{"compound": "SSe2TeW2", "space_group": "No. 156", "method": "LDA", "theoretical E_gap [eV]": 0.7}
{"compound": "fluorite-type CoSi2", "space_group": "No. 225", "system": "under an applied pressure of 6 GPa", "method": "PW91", "theoretical E_gap [eV]": 0.0}
{"compound": "rock-salt SnTe", "space_group": "No. 225", "system": "[110] axis strained uniaxially by +0.8%", "method": "r2SCAN", "remark": "doubtful: the gap is so narrow that the bands may be crossed or inverted", "theoretical E_gap [eV]": 0.1, "expt.": "unstrained SnTe (NaCl type, Fm-3m): band gap 0.18 eV (300 K)"}
{"compound": "S10SbTa3", "space_group": "No. 99", "method": "HSE06", "theoretical E_gap [eV]": 0.0}
{"compound": "Li2O6SbTa", "space_group": "No. 146", "method": "PBEsol", "theoretical E_gap [eV]": 3.0}
{"compound": "AlCu2InO4", "space_group": "No. 44", "method": "PBEsol", "theoretical E_gap [eV]": 1.0}
{"compound": "CdKSb", "space_group": "No. 129", "system": "(001) biaxial strain, ε = +2%", "method": "PBE0", "theoretical E_gap [eV]": 0.0}
{"compound": "HfO6SnSr2", "space_group": "No. 83", "method": "HSE06@PBE", "theoretical E_gap [eV]": 5.0}
{"compound": "β-Cu2HgI4", "space_group": "I-42m", "system": "-2.4% uniaxial strain along [110]", "method": "HSE06", "theoretical E_gap [eV]": 1.6, "expt.": "Cu2HgI4 (I-42m): band gap 1.96 eV (film, optical measurement)"}
{"compound": "BiK2NbO6", "space_group": "No. 25", "method": "HSE03", "theoretical E_gap [eV]": 0.0}
{"compound": "AlB5N3P3", "space_group": "No. 38", "system": "under an applied pressure of 6 GPa", "method": "PBE", "theoretical E_gap [eV]": 0.0}
{"compound": "Nb2CoCu", "space_group": "Pm", "method": "PBEsol", "theoretical E_gap [eV]": 0.0}
{"compound": "WMoS2Se2", "space_group": "Pm", "system": "-1.5% biaxial strain in the (001) plane", "method": "GW (G0W0 from PBE)", "remark": "doubtful", "theoretical E_gap [eV]": 1.1, "expt.": "WMoS2Se2 (alloy, P63/mmc): optical gap 1.74 eV (nanostructure, UV-Vis absorbance)"}
{"compound": "AlAs2Ga", "space_group": "No. 156", "method": "PBE+D3", "theoretical E_gap [eV]": 0.7}
{"compound": "SiSn", "space_group": "No. 44", "system": "(001) biaxial strain, ε = -1.2%", "method": "HSE06", "theoretical E_gap [eV]": 0.3}
{"compound": "Al2O6PbZr", "space_group": "No. 44", "method": "r2SCAN", "theoretical E_gap [eV]": 2.7}
{"compound": "bronze-phase O2Ti", "method": "PBEsol", "theoretical E_gap [eV]": 2.8, "expt.": "band gap 3.0 eV (O2Ti (B), n-type)"}
{"compound": "AgAl2Ti", "space_group": "No. 123", "system": "under an applied pressure of 3 GPa", "method": "PBE", "theoretical E_gap [eV]": 0.0}
{"compound": "K5NaSe3", "space_group": "No. 189", "system": "under an applied pressure of 1.5 GPa", "method": "HSE06@PBE", "theoretical E_gap [eV]": 2.0}
{"compound": "F3Lu", "space_group": "No. 164", "system": "[0001] axis strained uniaxially by -3.6%", "method": "PBE", "remark": "doubtful", "theoretical E_gap [eV]": 7.5}
{"compound": "tetragonal PbTiO3", "space_group": "P4mm", "method": "WC", "theoretical E_gap [eV]": 1.7}
{"compound": "Ge3N8Si3", "space_group": "No. 6", "method": "HSE06@PBE", "theoretical E_gap [eV]": 4.6}
{"compound": "Bi4GeSnTe8", "system": "2D form", "method": "HSE06@PBE", "theoretical E_gap [eV]": 0.5}
{"compound": "As2Ga3Sb", "space_group": "No. 119", "method": "r2SCAN", "theoretical E_gap [eV]": 0.5}
{"compound": "TaHfW2N4", "space_group": "Cm", "method": "rSCAN", "theoretical E_gap [eV]": 0.0}
{"compound": "Ge5N8Si", "space_group": "No. 82", "system": "(001) biaxial strain, ε = -0.75%", "method": "PBEsol", "theoretical E_gap [eV]": 2.2}
{"compound": "IrRu3", "space_group": "No. 164", "system": "(11-20) biaxial strain, ε = -1%", "method": "r2SCAN", "theoretical E_gap [eV]": 0.0}
{"compound": "Ca5O6Zn", "space_group": "No. 164", "method": "HSE06@PBE", "theoretical E_gap [eV]": 5.2}
{"compound": "N2OSiTi", "space_group": "No. 4", "system": "(001) biaxial strain, ε = +3%", "method": "r2SCAN", "theoretical E_gap [eV]": 2.7}
{"compound": "ClO4Tl", "space_group": "No. 216", "system": "(001) biaxial strain, ε = +3%", "method": "LDA", "theoretical E_gap [eV]": 4.3}
{"compound": "MgSe3Zn2", "space_group": "No. 156", "method": "LDA (VWN)", "theoretical E_gap [eV]": 1.4}
{"compound": "BInSb2", "space_group": "No. 160", "system": "under an applied pressure of 3 GPa", "method": "PBEsol", "theoretical E_gap [eV]": 0.0}